First-principles data

compound & symmetry & functional & remark & V/N [A^3/atom] & measured \\
\hline
CdPb$_{4}$Se$_{2}$Te$_{3}$ & Cm & PET-OMat-S (machine-learned potential) & - & 31.8 & - \\
Cd2SnBr6 & C2/m & HSE06+D3 & - & 32.0 & - \\
LaO$_{8}$Ta$_{2}$Y & C2 & SOGGA11 & - & 13.5 & - \\
CoAgSb2 & P-3m1 & DFT (r2SCAN) & - & 20.1 & - \\
MgZnTe2 & Fdd2 & hybrid DFT (HSE06) & - & 31.3 & - \\
Mo4Rh8Co3Ni & Cm & MACE-MPA-0 (machine-learned potential) & - & 13.6 & - \\
Ag$_{4}$BrCl$_{2}$I & I$\bar{4}$ & PET-OMAD-S (machine-learned potential) & - & 28.3 & - \\
ZnCd3STe3 & R3m & hybrid DFT (HSE06) & - & 31.0 & - \\
ordered In$_{0.6}$Al$_{0.2}$Ga$_{0.2}$P & Pm & DFT (PBEsol) & - & 23.3 & - \\
Ta3TiRu2Rh2Co4Al4 & Fmm2 & PET-OMat-S (machine-learned potential) & - & 14.0 & - \\
Gd2Bi2S3O3 & Cm & MACE-MPA-0 (machine-learned potential) & - & 23.4 & - \\
MgHg3SeTe3 & Pmm2 & DFT (r2SCAN) & - & 33.3 & - \\
F$_{8}$GeSnZr & Cm & rev-vdW-DF2 & - & 16.6 & - \\
MoS$_{8}$W$_{2}$Zr & Pmm2 & r²SCAN+rVV10 & - & 19.0 & - \\
AsSc$_{4}$Se$_{4}$ & I4/m & BEEF-vdW & - & 22.9 & - \\
AgAs$_{2}$Cs$_{4}$Cu & C2/m & DFT (r2SCAN) & - & 36.1 & - \\
H$_{2}$Sr$_{2}$Te & C2/m & DFT (PBEsol) & doubtful: it relaxed to a cell whose proportions differ from the given one's by over 8% & 21.6 & - \\
GaPt$_{3}$Zn$_{2}$Zr$_{3}$ & Amm2 & DFT (PBEsol) & - & 17.1 & - \\
SnSi4Ge4C & Cm & DFT (PBEsol) & - & 19.8 & - \\
Ca$_{2}$Ir$_{2}$Ni & Immm & PET-OMat-S (machine-learned potential) & - & 20.2 & - \\
Co$_{4}$Ir$_{8}$Mo$_{3}$Ta & Cm & MACE-MPA-0 (machine-learned potential) & - & 13.8 & - \\
InGa5PAs5 & P1 & SevenNet-0 (machine-learned potential) & - & 24.1 & - \\
Br$_{10}$NiY$_{6}$ & P$\bar{1}$ & MACE-MPA-0 (machine-learned potential) & - & 32.9 & - \\
Co$_{3}$Cu$_{6}$Ni & C2 & SevenNet-0 (machine-learned potential) & - & 11.3 & - \\
WRh3Al2 & P4/mmm & DFT-LDA & - & 13.3 & - \\
Cu$_{2}$NiSn & P4/nmm & PET-OMat-S (machine-learned potential) & - & 13.9 & Cu2NiSn (Fm-3m): volume 13.26 Å³/atom (diffraction) \\
In$_{4}$MgMnSe$_{8}$ & R3m & PET-OMat-S (machine-learned potential) & - & 26.6 & - \\
K5Na3O4 & Imm2 & SevenNet-0+D3(BJ) (machine-learned potential) & - & 21.1 & - \\
CdMgSeTe & Cc & r²SCAN+D3(BJ)-ATM & - & 30.4 & - \\
Na2Tl3Br5 & C2/m & DFT (PBEsol) & - & 31.5 & - \\
TaNiAl2 & P4/mmm & SevenNet-l3i5 (machine-learned potential) & - & 14.7 & - \\
Au2In & I4/mcm & PET-OMat-S (machine-learned potential) & - & 21.7 & - \\